Comparing methods with experiment: volume

Cs5AsP4Se12 (P42/m): lab: 32.66 Å³/atom (100 K, diffraction) | calculated: r2SCAN+rVV10 32.83 Å³/atom
Cs3In2Cl9 (R-3c): lab: 30.47 Å³/atom (diffraction) | calculated: hybrid DFT (HSE06) 32.98 Å³/atom; r2SCAN+rVV10 29.65 Å³/atom
rock-salt YN: lab: 14.65 Å³/atom (diffraction) | calculated: DFT-PBE 14.75 Å³/atom; PBE0 14.55 Å³/atom; DFT-PBEsol 14.3 Å³/atom
C14H14B2N2O12Pt (P-1): lab: 10.03 Å³/atom (173 K, diffraction); 9.90 Å³/atom (173 K, diffraction) | calculated: r2SCAN+rVV10 9.45 Å³/atom; r2SCAN+D3(BJ) 9.674 Å³/atom; rVV10 9.836 Å³/atom